Simulation summary

| crystal | space group | system | functional | V/N [Å^3/atom] | measured |
|---|---|---|---|---|---|
| VMoC₂ | P3̄m1 | - | DFT-PBEsol | 9.7 | - |
| Al₂FeF₉ | P3̄m1 | -2% biaxial strain in the (0001) plane | DFT-PBE | 12.9 | - |
| SnO | C2/m | - | SCAN | 17.8 | SnO (P4/nmm): volume = 17.48 Å³/atom (diffraction) |
| EuScMn4P4 | P2/m | +2.4% uniaxial strain along [010] | SevenNet-0 (machine-learned potential) | 16.2 | - |
| NbZrSi₄ | Amm2 | - | PET-MAD-S 1.6 (machine-learned potential) | 15.7 | - |
| Y6ScGaN8 | C2/m | +1.5% uniaxial strain along [010] | PET-OMat-S+D3(BJ) (machine-learned potential) | 13.5 | - |
| BaZnOS | Cmcm | -3% uniaxial strain along [100] | PBEsol+U | 18.7 | unstrained BaZnOS (Cmcm): volume = 19.47 Å³/atom (240 K, diffraction) |
| PbSnSTe | R3m | +2.4% biaxial strain in the (11-20) plane | DFT-PBE | 30.8 | - |